Calculated properties

hybrid DFT (HSE06) gives a cadmium atom occupying a bismuth lattice site (CdBi) in LaCu2BiO2Se2 (#99) (1 in 4) a theoretical widest DOS gap near the Fermi level EF of 1.573 eV and a theoretical E_gap (HOMO-LUMO) of 0.000 eV. hybrid DFT (HSE06) gives an atomically thin sheet of ordered In0.25Ga0.75Se a theoretical widest DOS gap near the Fermi level EF of 2.584 eV and a theoretical E_gap (HOMO-LUMO) of 2.584 eV. Experimentally, AlF3 (R-3c) has a band gap of 11.0 eV (approximate value). GW (G0W0@r2SCAN) gives cubic AlF3 a theoretical widest DOS gap near the Fermi level EF of 12.55 eV and a theoretical E_gap (HOMO-LUMO) of 12.55 eV. Experiment gives Cu2ZnGeS2Se2 (alloy, I-4) a band gap of 1.69 eV (film, external quantum efficiency edge). hybrid DFT (HSE06) gives a neutral missing germanium atom (VGe) in Cu2ZnGeS2Se2 (#42) (32-atom cell) (remark: doubtful: the run may have ended in a false, metastable or unconverged electronic or spin state) a theoretical widest DOS gap near the Fermi level EF of 0.884 eV and a theoretical E_gap (HOMO-LUMO) of 0.000 eV. hybrid DFT (HSE06) predicts that a cobalt atom occupying a molybdenum lattice site (CoMo) in scheelite-type SrMoO4 (12.5% Co) (remark: doubtful: the run may have ended in a false, metastable or unconverged electronic or spin state) has a theoretical widest DOS gap near the Fermi level EF of 2.004 eV, a theoretical E_gap (HOMO-LUMO) of 2.004 eV, a total spin magnetic moment of the cell of 1 Bohr magnetons and a max. atomic spin moment ms of 0.554 Bohr magnetons. DFT (r2SCAN) gives a neutral missing arsenic atom (VAs) (next to 1 Al and 3 Ga) in Ga2AlAs3 (gallium aluminum arsenide) (#4) (72-atom cell) a theoretical widest DOS gap near the Fermi level EF of 0.483 eV and a theoretical E_gap (HOMO-LUMO) of 0.000 eV. PBEsol+D3(BJ) gives Cu2CdSiS3Te (#8) a theoretical widest DOS gap near the Fermi level EF of 0.608 eV and a theoretical E_gap (HOMO-LUMO) of 0.608 eV. Experiment gives MgSiO3 (enstatite, Pbca) a band gap of 8.8 eV (300 K, normal-incidence specular reflectance). HISS gives MgSiO3 post-perovskite (Cmcm) a theoretical widest DOS gap near the Fermi level EF of 8.638 eV and a theoretical E_gap (HOMO-LUMO) of 8.638 eV. hybrid DFT (HSE06) predicts that a neutral Se vacancy (next to 3 Cd and 1 Mg) in MgCd6ZnSe8 (I-4m2) (32-atom cell) has a theoretical widest DOS gap near the Fermi level EF of 1.933 eV and a theoretical E_gap (HOMO-LUMO) of 1.933 eV. DFT (r2SCAN) gives a ruthenium atom occupying an arsenic lattice site (RuAs) in InAsS4 (#82) (1 in 5) a theoretical widest DOS gap near the Fermi level EF of 0.685 eV and a theoretical E_gap (HOMO-LUMO) of 0.685 eV. hybrid DFT (HSE06) predicts that AgBiCr2O8 (silver bismuth chromium oxide) (#82) has a theoretical widest DOS gap near the Fermi level EF of 2.546 eV and a theoretical E_gap (HOMO-LUMO) of 2.546 eV. HISS predicts that Sr2ZnS3 (strontium zinc sulfide) (#62) has a theoretical widest DOS gap near the Fermi level EF of 3.787 eV and a theoretical E_gap (HOMO-LUMO) of 3.787 eV. DD-RSH-CAM gives a neutral missing oxygen atom (VO) (3-fold site) in BaAl2Ti2O8 (barium aluminum titanium oxide) (#147) (26-atom cell) a theoretical widest DOS gap near the Fermi level EF of 4.893 eV and a theoretical E_gap (HOMO-LUMO) of 4.893 eV. hybrid DFT (HSE06) predicts that an arsenic atom occupying an oxygen lattice site (AsO) (4-fold site) in pyrochlore-type In2Si2O7 (1 in 28) (remark: doubtful) has a theoretical widest DOS gap near the Fermi level EF of 1.259 eV and a theoretical E_gap (HOMO-LUMO) of 1.259 eV. DFT (LDA) predicts that a neutral missing oxygen atom (VO) (next to 5 Mg and 1 Zn) in ordered Mg0.75Cd0.125Zn0.125O (#65) (32-atom cell) has a theoretical widest DOS gap near the Fermi level EF of 1.320 eV and a theoretical E_gap (HOMO-LUMO) of 1.320 eV. hybrid DFT (HSE06) predicts that a sulfur atom occupying a phosphorus lattice site (SP) (site 2 of 3) in Cu4P3Se4 (#2) (1 in 12) (remark: doubtful) has a theoretical widest DOS gap near the Fermi level EF of 1.063 eV.